{"compound": "orthorhombic CsCuO", "space_group": "#63", "system": "temperature: 300", "method": "Boltzmann equation in the hybrid HSE06", "mean relative phonon linewidth at room temperature (BTE, HSE06) [%]": 9.49}
{"compound": "Sc3Sb2S", "space_group": "P-3m1", "system": "(10-12) surface", "method": "r2SCAN+rVV10", "workfunction [eV]": 3.7}
{"compound": "trigonal GaAlN2", "space_group": "#156", "method": "hybrid DFT (HSE06)", "calculated Eg [eV]": 4.2}
{"compound": "Ca2Hf2N3", "space_group": "R-3m", "method": "optB86b-vdW", "crystal density [g/cm^3]": 7.52, "formation energy with respect to competing phases [meV per atom]": 55, "total DOS at the Fermi energy [per eV per atom]": 0.32}
{"compound": "Ti2Nb2W3Si4N13", "space_group": "P3m1", "system": "wavelength: 555, thickness: 200", "method": "PBEsol, from the optical spectrum", "Drude plasma frequency [eV]": 3.55}
{"compound": "monoclinic Lu5Th3V5WRe2B32", "space_group": "#6", "method": "DFT (r2SCAN)", "net magnetic moment μ [μ_B/atom]": 0.0}
{"compound": "Cs5SnSbP2", "space_group": "Pnma", "system": "temperature: 300", "method": "Boltzmann equation in r2SCAN+rVV10", "r²SCAN+rVV10 κl,avg at room temperature [W m⁻¹ K⁻¹]": 0.29, "minimum over directions of the lattice thermal conductivity κl at room temperature from r2SCAN Boltzmann transport [W m⁻¹ K⁻¹]": 0.25, "ratio of largest to smallest principal lattice thermal conductivity at room temperature from the phonon Boltzmann equation at the r²SCAN level": 1.27, "mean fractional phonon linewidth at room temperature from r²SCAN Boltzmann transport calculations [%]": 5.83, "r2SCAN BTE coherent share of κ_lat at room temperature [%]": 45.49}
{"compound": "tetragonal NiPt2In6", "space_group": "#139", "method": "DFT (r2SCAN)", "crystal density [g/cm^3]": 9.93, "formation energy with respect to competing phases [meV per atom]": 7, "cohesive energy of the solid [eV atom⁻¹]": 3.84, "total DOS at the Fermi energy [per eV per atom]": 0.39}
{"compound": "Zr2TiGeO8", "space_group": "I-4", "method": "r2SCAN+rVV10", "formation enthalpy [eV atom⁻¹]": -3.2}
{"compound": "GeSe2", "space_group": "I41/acd", "method": "the Bethe-Salpeter equation (on r2SCAN's bands)", "BSE-calculated electron–hole binding energy of the lowest-lying spin-singlet exciton [eV]": 0.454, "energy separation from S1 to the first bright excitonic state [meV]": 449, "energy spacing from the lowest singlet exciton (S1) to the first nondark one [meV]": 246, "singlet–triplet exchange splitting of the lowest exciton [meV]": 237.2}
{"compound": "tetragonal CuAu2TaTe4", "space_group": "#86", "method": "DFT (r2SCAN)", "shear modulus of elasticity [GPa]": 6, "Young modulus [GPa]": 17}
{"compound": "monoclinic PdGeO4", "space_group": "#10", "method": "hybrid DFT (HSE06)", "calculated smallest direct band-gap energy Eg,dir [eV]": 1.39}
{"compound": "monoclinic BaNd2MnSeS4", "space_group": "#12", "method": "HSE06 with independent particles", "ε∞ (HSE06-IPA)": 6.25, "α at 193 nm based on the HSE06 electronic structure [per μm]": 121.07}
{"compound": "hexagonal Ga2Sn2GeO3N4", "space_group": "#194", "system": "temperature: 300", "method": "Boltzmann equation in PET-MAD, on a structure that the potential relaxed and DFT didn't", "average κL at room temperature (MLIP, BTE) [W m⁻¹ K⁻¹]": 15.34, "average lattice thermal conductivity without isotope scattering at room temperature from the Boltzmann transport equation with a machine-learned interatomic potential [W m⁻¹ K⁻¹]": 15.81, "mean frequency-normalised phonon linewidth at room temperature from MLIP-based Boltzmann transport [%]": 1.75, "coherence fraction κC/κL at room temperature (MLIP, BTE) [%]": 2.12, "4ph share of the total scattering rate of heat-carrying phonons at room temperature (phonon BTE with an ML potential) [%]": 3.2, "Λ at κ_cum/κL = 0.5 (MLP-based phonon BTE, 300 K) [nm]": 52.4}
{"compound": "rhombohedral Ni5Ti3O12", "space_group": "#146", "method": "r2SCAN+U", "bulk modulus K [GPa]": 202}
{"compound": "orthorhombic BaSi2", "space_group": "Pnma", "method": "DFT (r2SCAN)", "r2SCAN electronic dielectric constant": 10.32}
{"compound": "thiogallate-type cadmium thioaluminate", "method": "DD-r2SCANH with spin-orbit coupling", "calculated Eg [eV]": 4.8, "measured": "optical gap = 3.94 eV (assuming a direct transition, at 85 K, from optical transmittance and reflectance, on a single crystal)"}
{"compound": "IrSn2", "space_group": "Fm-3m", "method": "r2SCAN+rVV10", "shear modulus of elasticity [GPa]": 37, "Young modulus [GPa]": 101}
{"compound": "cubic AgBiSe2 (silver bismuth selenide)", "space_group": "#227", "system": "(100) facet", "method": "r2SCAN+rVV10", "remark": "perhaps lowered by a distortion", "specific surface energy [J m⁻²]": 0.7}
{"compound": "orthorhombic Ti3Ni11H2", "space_group": "#65", "method": "DFT (r2SCAN)", "crystal density [g/cm^3]": 8.12, "formation energy with respect to competing phases [meV per atom]": 21, "cohesive energy of the solid [eV atom⁻¹]": 4.70, "total DOS at the Fermi energy [per eV per atom]": 0.25}
{"compound": "orthorhombic PtSiS", "space_group": "#61", "method": "Boltzmann equation in r2SCAN+rVV10", "r2SCAN BTE coherent share of κ_lat at room temperature [%]": 0.41, "ratio of largest to smallest principal lattice thermal conductivity at room temperature from the phonon Boltzmann equation at the r²SCAN level": 1.92, "minimum over directions of the lattice thermal conductivity κl at room temperature from r2SCAN Boltzmann transport [W m⁻¹ K⁻¹]": 20.63, "mean fractional phonon linewidth at room temperature from r²SCAN Boltzmann transport calculations [%]": 0.26, "r²SCAN+rVV10 κl,avg at room temperature [W m⁻¹ K⁻¹]": 32.0}
{"compound": "tetragonal SiS2", "space_group": "I-42d", "system": "start: r²SCAN", "method": "GW (G0W0 from r2SCAN)", "calculated Eg [eV]": 4.7}
{"compound": "rhombohedral Tl3GeTe3", "space_group": "#148", "method": "r2SCAN+rVV10", "crystal density [g/cm^3]": 7.18, "formation energy with respect to competing phases [meV per atom]": 33, "cohesive energy of the solid [eV atom⁻¹]": 2.89, "measured": "Tl3GeTe3 (triclinic, P-1): density = 7.68 g/cm³ (calculated from X-ray cell)"}
{"compound": "rhombohedral SrPt2Si", "space_group": "#166", "method": "linear response in r2SCAN", "electron-phonon coupling constant λ": 0.56}
{"compound": "orthorhombic LiSr2Al(CN2)4", "space_group": "#50", "method": "r2SCANh", "calculated SOC-corrected band gap [eV]": 5.23, "crystal density [g/cm^3]": 3.02, "formation energy with respect to competing phases [meV per atom]": 49}
{"compound": "rhombohedral Mg3TeO6 (magnesium orthotellurate)", "space_group": "#146", "system": "carriers: electrons", "method": "PBEsol, with the gap widened to HSE06's", "electronic dielectric constant with a scissor shift to the HSE06 band gap": 3.1, "ε_static (Eg widened to the HSE06 value)": 8.9}
{"compound": "tetragonal ZnBe2Te3", "space_group": "#119", "method": "r2SCAN+rVV10", "net magnetic moment μ [μ_B/atom]": 0.0}
{"compound": "cubic HfNiGe", "space_group": "#216", "method": "DFT (r2SCAN)", "formation enthalpy [eV atom⁻¹]": -0.8}
{"compound": "cubic barium fluoride", "system": "temperature: 300", "method": "Boltzmann equation in r2SCAN", "κl,avg at room temperature (r²SCAN) [W m⁻¹ K⁻¹]": 8, "minimum over directions of the lattice thermal conductivity κl at room temperature from r2SCAN Boltzmann transport [W m⁻¹ K⁻¹]": 7.98, "ratio of largest to smallest principal lattice thermal conductivity at room temperature from the phonon Boltzmann equation at the r²SCAN level": 1.00, "mean fractional phonon linewidth at room temperature from r²SCAN Boltzmann transport calculations [%]": 2.64, "r2SCAN BTE coherent share of κ_lat at room temperature [%]": 1.50, "measured": "thermal conductivity = 10.9 W/(m K) (single crystal, 305 K)"}
{"compound": "tetragonal Be5Ge2Si3N10", "space_group": "#115", "system": "temperature: 300", "method": "DFT (r2SCAN)", "r2SCAN-BTE phonon thermal conductivity at room temperature, maximised over all directions [W m⁻¹ K⁻¹]": 177.14, "average lattice thermal conductivity κL at room temperature without isotope scattering (Boltzmann transport equation, r2SCAN) [W m⁻¹ K⁻¹]": 163.98, "4-phonon to total scattering rate ratio for heat-carrying modes (phonon BTE, r2SCAN, 300 K) [%]": 2.0, "phonon mean-free-path at a normalised accumulated thermal conductivity of 0.5 at room temperature (Peierls–Boltzmann equation, r²SCAN) [nm]": 96.9, "BTE-calculated LTC along the a axis at room temperature using r2SCAN [W m⁻¹ K⁻¹]": 177.14, "b-axis lattice thermal conductivity at room temperature from the Boltzmann transport equation with r2SCAN [W m⁻¹ K⁻¹]": 177.14}
{"compound": "Ag3Ir5S9", "space_group": "C2/m", "method": "hybrid DFT (HSE06)", "calculated SOC-corrected band gap [eV]": 1.79, "crystal density [g/cm^3]": 8.13, "formation energy with respect to competing phases [meV per atom]": 48}
{"compound": "cubic AlSb (aluminum antimonide)", "space_group": "#216", "system": "temperature: 300, bands: hse06, carriers: electrons, doping: 19", "method": "strained cells' levels (r2SCAN, without spin-orbit coupling)", "conduction-band deformation potential [eV]": 2.3}